Lattice constant a: theory against experiment

CaHg2 (P6/mmm): calculated: DFT (r2SCAN) 4.924 Å | expt.: 4.887 Å (AlB2 type)
CsNiBr3 (P63/mmc): calculated: hybrid DFT (HSE06) 7.667 Å; DFT (r2SCAN) 7.574 Å | expt.: 7.431 Å (100 K, diffraction); 7.5 Å (hexagonal, cell with c = 6.24 A); 7.49 Å (hexagonal, doubled cell with c = 12.48 A)
β-Fe2PO5 (I41/amd): calculated: DFT (r2SCAN) 5.34 Å; DFT-PBEsol 5.335 Å | expt.: 5.342 Å (17 K, diffraction); 5.336 Å (293 K, diffraction)
MgNi (P4/mmm): calculated: DFT-PBEsol 3.051 Å; DFT (r2SCAN) 2.932 Å | expt.: 2.997 Å
PdAsS (P213): calculated: DFT-PBEsol 5.926 Å; DFT (r2SCAN) 5.991 Å | expt.: 5.951 Å (diffraction); 5.949 Å
Li3CuO3 (P42/mnm): calculated: DFT-PBE 8.771 Å | expt.: 8.71 Å (Li3AuO3 type, powder, X-ray diffraction)
TaGe2 (P6222): calculated: DFT (r2SCAN) 4.971 Å; DFT-PBEsol 4.943 Å; DFT-PBE 5.003 Å | expt.: 4.96 Å (C40); 4.95 Å (hexagonal); 4.948 Å (CrSi2 type); 4.943 Å (CrSi2 type)
Nd3CoGaSe7 (P63): calculated: DFT-PBE 10.21 Å | expt.: 10.23 Å (powder XRD)